Computed values

crystal & space group & system & functional & remark & result & experiment \\
\hline
AlWN2 (aluminum tungsten nitride) & R-3m & - & PET-MAD-S 1.6 (machine-learned potential) & - & elastic constant C44 260.5 GPa; Poisson's ratio (Hill average) 0.209; longitudinal speed of sound in a polycrystal 7.701 km/s; transverse speed of sound in a polycrystal 4.673 km/s; elastic Debye temperature 736.7 K & - \\
Cs4HfTiCl12 (cesium hafnium titanium chloride) & R-3m & - & PET-OMat-S (machine-learned potential) & without LO-TO splitting & highest zone-center phonon frequency 338 cm⁻¹ & - \\
Pt2Si & I4/mmm & +3.6% uniaxial strain along [100] & DFT-PBEsol & - & lattice constant c 5.904 Å; density 15.01 g/cm³; mean distance to the nearest neighbour 2.437 Å; shortest distance from Pt to its first shell of neighbours 2.437 Å; longest distance from Pt to its first shell of neighbours 2.991 Å; mean transverse strain -1.349 % & unstrained Pt2Si (I4/mmm): a = 3.933, c = 5.91 Å, density 16.268 g/cm³ (X-ray) \\
AlTi4C2As & P-6m2 & - & DFT (LDA) & - & density of states within about 0.2 eV of the Fermi level 0.581 states/eV per atom & - \\
Ho2Mn12P7 (holmium manganese phosphide) & P-6 & - & DFT-PBE & - & formation energy -0.71 eV per atom & - \\
TaFeLaNaO6 & F-43m & - & revTPSS & - & net magnetic moment 0.10 μB per atom & - \\
Na2In3Sn2Pb intermetallic & Pmmm & - & DFT-PBEsol & doubtful: it includes the strain energy of another functional's geometry & formation energy -0.11 eV per atom & - \\
Sc2GaBi3 intermetallic & P-6m2 & -2.25% (11-20) biaxial strain, out-of-plane dimension fixed & DFT-PBE & - & computed band gap 0.00 eV & - \\
CdZnGe2O6 & R3 & - & PW91 & - & mean electron effective mass 0.21 electron masses & - \\
GaAl2P3 (gallium aluminum phosphide) & Cm & - & DFT-PBE & - & lattice constant a 20.18 Å; lattice constant b 3.889 Å; lattice constant c 6.388 Å; density 2.870 g/cm³; mean distance to the nearest neighbour 2.381 Å; β of the conventional cell 90.01 ° & - \\
Ba2HfPbO6 (barium hafnium lead oxide) & P4/mmm & - & SevenNet-l3i5 (machine-learned potential) & - & volume 15.6 Å³ per atom & - \\
In2GaAlS6 & R3 & - & SevenNet-l3i5 (machine-learned potential) & - & formation energy -0.63 eV per atom & - \\